| formula | space group | case | functional | remark | result | observed |
|---|---|---|---|---|---|---|
| Mg2SiGeN4 | Pc | -0.75% biaxial strain in the (010) plane | PBEsol | - | d_max from Mg to its first coordination shell 2.103 Å; out-of-plane strain ε⊥ for the (010) orientation 0.562 % | - |
| alpha-Ga2O3 | R-3c | -1.5% isotropic strain within the (0001) plane | LDA | - | calculated E_gap 2.91 eV | unstrained Ga2O3 (α, corundum, R-3c): band gap 5.1 eV |
| Ga2PAs | P3m1 | - | PBEsol0 | - | calculated E_gap 2.51 eV | Ga2PAs (alloy, F-43m): band gap 2.0 eV (300 K) |
| ZrOTe | I-4m2 | - | r2SCAN+rVV10 | doubtful | average DOS within approximately ±0.2 eV of the Fermi level 0.121 states/eV per atom | - |
| Cs3NiPb4 | Cmcm | - | PBE | - | magnetization M 0.00 μB/atom | - |
| ZrSnGe3SiN8 | Pm | - | HSE06@PBE | - | calculated lowest direct band-gap energy E_dir 2.579 eV | - |
| quadruple perovskite ErMn4Cu3O12 | - | - | PBE+U | - | unit-cell edge length a 7.405 Å | - |
| Cu2InGaO4 | Pmma | - | PBE | - | volume 12.9 Å³ per atom | - |
| RuNiGeSi | Pm | - | PBE | - | volume 13.7 Å³ per atom | - |
| high quartz (SiO2) | - | +1% isotropic strain within the (0001) plane | Tersoff (force field) | - | volume 14.4 Å³ per atom | unstrained SiO2 (P6222): volume 13.23 Å³/atom (diffraction) |
| Sb2S3 | - | 2D form, uniaxial ε = +1.2% along the shortest lattice translation | PBEsol | - | ionization energy 5.82 eV | - |
| hexagonal ZnS | - | +0.75% isotropic strain within the (10-10) plane | PBEsol+D3 | - | volume 18.9 Å³ per atom | unstrained ZnS (P63mc): volume 19.81 Å³/atom (diffraction) |
| B20 MnSi | P213 | under uniaxial strain of +1.6% in the [111] direction, other dimensions fixed | LDA | - | average DOS within approximately ±0.2 eV of the Fermi level 0.916 states/eV per atom; spin polarization near the Fermi level -11.49 %; largest local spin magnetic moment μ_spin 0.713 μ_B; strain energy per atom 3.408 meV per atom; uniaxial stress (tension positive) 6.694 GPa | unstrained MnSi (cubic B20, P213): ordered moment 0.4 μB (for Mn, helimagnetic ordered state) |
| ScNbSi2 | Pmn21 | ε_biax = +2.4% in the (010) plane, all other strains zero | PET-MAD-S 1.6 (machine-learned potential) | - | strain energy per atom 18.35 meV per atom; half-trace of the in-plane stress tensor (compression negative) 7.042 GPa | - |
| orthorhombic SrZrO3 | Pnma | -0.75% [010] uniaxial strain | PBEsol | - | calculated E_gap 3.77 eV | - |
| GdLaRu4Si4 | Cmmm | +0.5% isotropic strain within the (010) plane | MACE-MPA-0 (machine-learned potential) | - | volume 17.6 Å³ per atom | - |
| SnSiGeO6 | P1 | -1.5% isotropic strain within the (001) plane | r2SCAN+rVV10 | - | electron effective mass 0.46 m0 | - |
| 2H-WSe2 | - | -4.5% isotropic strain within the (0001) plane | LDA | - | calculated E_gap 0.69 eV | unstrained WSe2 (2H, P63/mmc): band gap 1.2 eV (bulk, indirect) |
| PbRu2HfO6 | P4/mmm | - | MACE-MPA-0 (machine-learned potential) | - | minimum optical phonon frequency ω_min at the Γ point (imaginary modes negative) -222.1 cm⁻¹ | - |
| K2SiF6 | Fm-3m | -0.5% biaxial strain in the (111) plane | LDA | - | volume 13.0 Å³ per atom | unstrained K2SiF6 (Fm-3m): volume 14.95 Å³/atom (298 K, diffraction) |
| MgLu2O4 | I4/mmm | - | PBE | - | electron effective mass 0.33 m0 | - |
| Sc2InN3 | Immm | -2.4% isotropic strain within the (001) plane | PBEsol | - | minimum optical phonon frequency ω_min at the Γ point (imaginary modes negative) 135.1 cm⁻¹; average high-frequency dielectric constant 9.473; n∞ (orientational average) 3.078 | - |
| HfTiO4 | Pc | ε_biax = +1% in the (001) plane, all other strains zero | PBE | - | strain energy per atom 2.879 meV per atom; half-trace of the in-plane stress tensor (compression negative) 4.566 GPa | - |
| Pd3Mg | I4/mmm | with the lattice vectors of Pd3Tl | PBEsol | - | average DOS within approximately ±0.2 eV of the Fermi level 0.972 states/eV per atom | - |
| cinnabar (HgS) | - | -2.25% isotropic strain within the (10-10) plane | PBEsol+D3(BJ) | - | minimum optical phonon frequency ω_min at the Γ point (imaginary modes negative) 53.58 cm⁻¹ | - |
| GaAl3Sb2As2 | Pm | -1% [010] uniaxial strain | PET-OMat-S (machine-learned potential) | without LO-TO splitting | maximum zone-center phonon frequency (no LO-TO splitting) 338 cm⁻¹ | - |
| MoN | P63/mmc | +2% isotropic strain within the (0001) plane | rSCAN | doubtful: it includes the strain energy of another functional's geometry | strain energy per atom 7.770 meV per atom | - |
| B6N5As | R32 | - | LDA | - | calculated lowest direct band-gap energy E_dir 1.560 eV | - |
| 4H-Si | - | - | GW (G0W0@PBE) | - | calculated E_gap 1.04 eV | Si (phase not stated): band gap 1.12 eV (indirect, intrinsic) |
| K2TaSbO6 | P4/mmm | +3% uniaxial strain along [110] | rSCAN | doubtful | hole effective mass mh* harmonically averaged over directions 1.228 m0 | - |
| Pt5InSi | P4/mmm | - | r2SCAN | - | formation energy per atom -0.60 eV per atom | - |
| ScAlN2 | P-3m1 | - | LDA | - | formation energy per atom -2.16 eV per atom | - |